First-principles data

With PET-MAD-S 1.6 (machine-learned potential), we obtain for GeSi5 (space group Imm2) a V/N of 20.6 Å^3/atom.
Calculations on GaMn₃N (space group P4/mmm) with r2SCAN (remark: not the ground state) yield a V/N of 12.5 Å^3/atom. Measurements on GaMn3N (Pm-3m) find a volume of 11.85 Å³/atom (diffraction).
With SOGGA, we obtain for SnCd₂SiAs₄ (space group I-4) a V/N of 25.5 Å^3/atom.
With r2SCAN, we obtain for Bi₂YLa (space group R-3m) (biaxial ε_∥ = -1%, (10-10) plane) a V/N of 33.8 Å^3/atom.